{"formula": "HfWO4", "sg": "Cmmm", "case": "In substituting for W, 1 in 4", "xc": "r2SCAN", "unit-cell edge length a [angstrom]": 6.769, "lattice constant b [angstrom]": 6.899, "lattice constant c [angstrom]": 3.108, "average distance from the impurity site to the 6 nearest atoms [angstrom]": 2.177, "per-atom volume change ΔV/V_0 [%]": 1.495}
{"formula": "CSi3", "sg": "No. 115", "case": "arsenic-on-carbon substitution, dopant: As, 25%", "xc": "PBEsol", "unit-cell edge length a [angstrom]": 3.571, "lattice constant c [angstrom]": 5.016, "average distance from the impurity site to the 4 nearest atoms [angstrom]": 2.354, "per-atom volume change ΔV/V_0 [%]": 9.376}
{"formula": "MgSiO3", "sg": "R3c", "xc": "r2SCAN", "unit-cell edge length a [angstrom]": 4.825, "lattice constant c [angstrom]": 12.43}
{"formula": "InGa3TeSe3", "sg": "No. 156", "case": "tin-on-gallium substitution (next to 1 Ga and 3 Se), 1 of 12 replaced", "xc": "PBE+D3(BJ)", "unit-cell edge length a [angstrom]": 3.952, "lattice constant c [angstrom]": 16.17, "average distance from the impurity site to the 4 nearest atoms [angstrom]": 2.668, "per-atom volume change ΔV/V_0 [%]": 1.352}
{"formula": "Sn3Si5C4Ge4", "sg": "No. 156", "xc": "r2SCAN", "unit-cell edge length a [angstrom]": 3.656, "lattice constant c [angstrom]": 24.52}
{"formula": "ZrTi3O8", "sg": "Cmmm", "xc": "LDA", "unit-cell edge length a [angstrom]": 6.494, "lattice constant b [angstrom]": 6.549, "lattice constant c [angstrom]": 6.003}
{"formula": "InAl2P2As", "sg": "No. 44", "xc": "PBEsol", "unit-cell edge length a [angstrom]": 3.998, "lattice constant b [angstrom]": 12.04, "lattice constant c [angstrom]": 5.666, "theoretical density [g/cm³]": 3.721, "average nearest-neighbor distance ⟨d_NN⟩ [angstrom]": 2.412, "minimum atomic pair distance r_min [angstrom]": 2.368}
{"formula": "full-Heusler Co2MnGa", "xc": "PBEsol", "unit-cell edge length a [angstrom]": 5.656, "theoretical density [g/cm³]": 8.905, "average nearest-neighbor distance ⟨d_NN⟩ [angstrom]": 2.449, "minimum atomic pair distance r_min [angstrom]": 2.449, "measured": "a = 5.767 Å (Heusler)"}
{"formula": "CsRbFCl", "sg": "No. 99", "xc": "PBE", "unit-cell edge length a [angstrom]": 4.465, "lattice constant c [angstrom]": 7.148, "theoretical density [g/cm³]": 3.179, "average nearest-neighbor distance ⟨d_NN⟩ [angstrom]": 2.947, "minimum atomic pair distance r_min [angstrom]": 2.700}
{"formula": "corundum-type In2O3", "case": "lead-on-indium substitution, 1 of 12 replaced", "xc": "PBEsol", "unit-cell edge length a [angstrom]": 5.555, "lattice constant c [angstrom]": 14.62, "average distance from the impurity site to the 6 nearest atoms [angstrom]": 2.295, "per-atom volume change ΔV/V_0 [%]": 1.859}
{"formula": "MgZn2O3", "sg": "P3m1", "xc": "PBE", "unit-cell edge length a [angstrom]": 3.289, "lattice constant c [angstrom]": 15.72}
{"formula": "CoAl2", "sg": "No. 10", "xc": "PBE", "unit-cell edge length a [angstrom]": 4.422, "lattice constant b [angstrom]": 2.813, "lattice constant c [angstrom]": 6.400, "theoretical density [g/cm³]": 4.750, "average nearest-neighbor distance ⟨d_NN⟩ [angstrom]": 2.484, "β (conventional cell) [degrees]": 97.54}
{"formula": "NiFe", "sg": "No. 59", "xc": "PBEsol", "unit-cell edge length a [angstrom]": 2.504, "lattice constant b [angstrom]": 3.402, "lattice constant c [angstrom]": 5.072, "theoretical density [g/cm³]": 8.803, "average nearest-neighbor distance ⟨d_NN⟩ [angstrom]": 2.434, "minimum atomic pair distance r_min [angstrom]": 2.434, "measured": "NiFe (tetrataenite, P4/mmm): density = 8.28 g/cm³"}
{"formula": "alpha-SnS", "xc": "rev-vdW-DF2", "unit-cell edge length a [angstrom]": 11.34, "lattice constant b [angstrom]": 4.025, "lattice constant c [angstrom]": 4.318, "measured": "a = 11.19, b = 3.98, c = 4.33 Å (295 K, synchrotron powder XRD, on the paper's own axes)"}
{"formula": "Mo2Ta2CN3", "sg": "No. 156", "xc": "PBE", "unit-cell edge length a [angstrom]": 2.925, "lattice constant c [angstrom]": 11.50}
{"formula": "β-RuP4", "sg": "P-1", "case": "Si substituting for P (site 5 of 6), 4.17% Si", "xc": "LDA", "unit-cell edge length a [angstrom]": 4.664, "lattice constant b [angstrom]": 7.143, "lattice constant c [angstrom]": 7.456, "average distance from the impurity site to the 4 nearest atoms [angstrom]": 2.320, "per-atom volume change ΔV/V_0 [%]": 0.347}